Computed values

ωB97X run on PbZrO3 (R-3c) (remark: doubtful: the step to a band edge, which was taken from another method's bands, may not hold here) finished: calculated bandgap energy = 8.7 eV
HSE06 run on CaTiF₆, (001)-oriented film, thickness of about 8 Å, with substitution of the outermost F by Br finished: calculated bandgap energy = 4.1 eV
HSE06 run on In₃Ga₃PAs₅ (R3) (remark: doubtful) finished: calculated bandgap energy = 0.5 eV
GAM run on KBiSeTe(112̄0) surface (R3m), slab thickness = 4.4 Å finished: calculated bandgap energy = 1.7 eV
PBEsol run on Mg3Y4Ag (P4/mmm) finished: calculated bandgap energy = 0.0 eV
HSE06 run on CoPt₃, (111)-oriented film, thickness of about 11 Å, with substitution of the outermost Co by Ti finished: calculated bandgap energy = 0.0 eV
HISS run on SrO₂ (C2/c) finished: calculated bandgap energy = 6.2 eV
PBEsol run on Li₂PbF₆ (P3̄1m) finished: calculated bandgap energy = 3.1 eV
HSE06 run on RhNi3 (Pm-3m), (111) surface, 8.2 Å film finished: calculated bandgap energy = 0.0 eV
HISS+SOC run on CaPdNiP₂, (100)-oriented film, thickness of about 8 Å, with substitution of the outermost Ca by La finished: calculated bandgap energy = 0.0 eV
HSE06 run on ordered Ta₁.₅Nb₀.₅Mn, (110)-oriented film, t_film ≈ 9 Å, surface ∥ parent {110}_cubic, outermost Mn → Ti finished: calculated bandgap energy = 0.0 eV
r²SCAN+D3(BJ) run on LaHCl₂ (R3m) finished: calculated bandgap energy = 4.7 eV
HSE12+SOC run on TaVW₄ (P4/mmm) finished: calculated bandgap energy = 0.0 eV
r²SCAN+rVV10 run on CsCo3O6 (C2/m) finished: calculated bandgap energy = 0.0 eV
v2-sregTM run on ZrRuCoGa (F4̄3m) finished: calculated bandgap energy = 0.0 eV
rev-vdW-DF2 run on NiAs-type CoS (P63/mmc), (10-10) surface, 14.3 Å film finished: calculated bandgap energy = 0.0 eV
r²SCAN run on YScSe₂(112̄0) surface (R3m), slab thickness = 9.6 Å finished: calculated bandgap energy = 0.0 eV
HSE06 run on ScAuGa(112̄0) surface (P6₃/mmc), slab thickness = 6.6 Å finished: calculated bandgap energy = 0.0 eV
HSE06 run on SiO₂, (101̄1)-oriented film, thickness of about 14 Å, with substitution of the outermost O by S finished: calculated bandgap energy = 2.4 eV
evGW@r²SCAN run on CaSc₂O₄ (Cmcm) finished: calculated bandgap energy = 5.9 eV
HSE12s run on FePd₂Au (P4/mmm) finished: calculated bandgap energy = 0.0 eV
HSE12s run on ZrSi2 (Cmcm), (100) surface, 9.2 Å film finished: calculated bandgap energy = 0.0 eV; vs lab value: bulk ZrSi2 (Cmcm): band gap 0 eV (metallic, no gap)
HSE06 run on IrBiO₄(001) surface (P2₁/c), slab thickness = 7.3 Å finished: calculated bandgap energy = 0.0 eV
TM run on La₂PdRh (Pm) finished: calculated bandgap energy = 0.0 eV
PBEsol run on GeSe (P63/mmc) finished: calculated bandgap energy = 0.0 eV; vs lab value: GeSe (Pnma): band gap 1.0 eV (single crystal, optical absorption)
r²SCAN+SOC run on Sr₄Pt₂Pd (R3̄m) finished: calculated bandgap energy = 0.0 eV
PBEsol run on LiBaBi (P6₃/mmc) finished: calculated bandgap energy = 0.4 eV
PBEsol+D3(BJ) run on Bi₂Sb₄Se₄Te₅ (Cm), two-dimensional (2D) nanosheet, 1-layer-thick film finished: calculated bandgap energy = 0.5 eV
HSE06 run on ordered Rb₀.₂Na₀.₈I(100) surface (C2/m), slab thickness = 13.4 Å finished: calculated bandgap energy = 4.2 eV
sX-LDA run on Ca2SCl2 (R-3m), sheet, 1 layer finished: calculated bandgap energy = 4.5 eV
MS-B86bl run on CrPd₆Ru₂ (Immm) (remark: doubtful) finished: calculated bandgap energy = 0.0 eV
HSE06 run on Fe₄CoPt₃ (I4/mmm) finished: calculated bandgap energy = 0.0 eV